formula	symmetry	functional	r2SCAN E_g w/o SOC [eV]	lab value
C28H22Cd3O20P4	P-1	r2SCAN	3.73	-
MgZn2O3	Cc, No. 9	r2SCAN	2.03	MgZn2O3 (alloy, P63mc): band gap 3.99 eV (film, optical transmission)
Sb2Si3O9	P63/m, No. 176	r2SCAN	4.70	-
Li2InPaBr8	P2/m, No. 10	r2SCAN	0.48	-
C4H4O4	P21/c, No. 14	r2SCAN	3.27	-
Rb2CdBr4	P21/m, No. 11	r2SCAN	3.76	-
CaAl12O19	P63/mmc, No. 194	r2SCAN	5.42	-
PbGe4O9	P321, No. 150	r2SCAN	4.12	-
C2H3ClCuN	Pnma, No. 62	r2SCAN	2.96	-
Sr3OSe2	C2/c, No. 15	r2SCAN	3.24	-
C6H12N2O8S3Zn	P21, No. 4	r2SCAN	3.29	-
K2Cu2HgBr6	C2/m, No. 12	r2SCAN	0.40	-